1. Co8 P8 Se3 Te5 (P1), -1% (001) biaxial strain: HSE06 electron band mass 1.08 m_0
2. As4 Bi5 Te1 (Immm): PBEsol V/N 27.5 Å^3/atom
3. tantalum digermanide (TaGe₂) (Pnma), [100] axis strained uniaxially by +1%: r²SCAN V/N 16.9 Å^3/atom [experiment: unstrained TaGe2 (P6222): volume 15.79 Å³/atom (diffraction)]
4. C3 Nb5 Ta1 Te6 (Cm): HSE06+D3(BJ) formation energy from the elements -0.65 eV per atom
5. La1 Mn2 N1 Si2 (Cmmm), [100] axis strained uniaxially by +0.5%: PBEsol V/N 13.9 Å^3/atom
6. intermetallic WIr₂Co (Cmcm): MACE-MPA-0 (machine-learned potential) (remark: without LO-TO splitting) maximum zone-center phonon frequency (no LO-TO splitting) 240 1/cm
7. cesium cerium bromide Cs₂CeBr₆ (P3̄m1): SG4 (remark: without LO-TO splitting) maximum zone-center phonon frequency (no LO-TO splitting) 197 1/cm
8. intermetallic IrCo₅Ni (Cmcm): HSE06 (remark: doubtful: it includes the strain energy of another functional's geometry) relative energy vs. I4mm ordering -24.80 meV atom⁻¹